Calculations on A15 W3Si with r2SCAN meta-GGA yield a G of 154 GPa and a Young's modulus (Y) of 394 GPa. Calculations on LiGa (Fd-3m) with r2SCAN meta-GGA yield a formation energy of -0.37 eV atom⁻¹. In experiments on LiGa (Fd-3m), the formation enthalpy is -69 kJ/mol (by direct reaction calorimetry).